Simulation summary

crystal & space group & method & remark & result & measured \\
\hline
D022 TaPd$_3$(112) surface & - & r²SCAN & - & surface formation energy 2.0 J/m² & - \\
Sr$_2$LaGaO$_5$ & Ima2 & r²SCAN+U ΔSCF, scaled to measurement & - & estimated lowest 4f→5d absorption energy of Ce³⁺ 2.88 eV & - \\
BaPdGe$_3$(211) surface & I4mm & r²SCAN & - & surface formation energy 0.8 J/m² & - \\
gallium bismuthide(001) surface & P4/nmm & r²SCAN+rVV10 & - & work function φ 4.2 eV & - \\
Y$_2$Co$_3$Si(10-11) surface & R-3m & r²SCAN & - & surface formation energy 1.5 J/m² & - \\
ilmenite TiSnO$_3$ & - & HSE06 & - & calculated bandgap 1.9 eV & band gap 1.82 eV (powder, diffuse reflectance) \\
Ba$_8$Ca$_8$Mo$_7$TeF$_{56}$(02-1) surface & P1 & r²SCAN+U & - & surface formation energy 0.5 J/m² & - \\
Lu17Al6ZrO36 & P1 & r²SCAN & the magnetic order is undecided & total magnetic moment per atom 0.0 μ_B/atom & - \\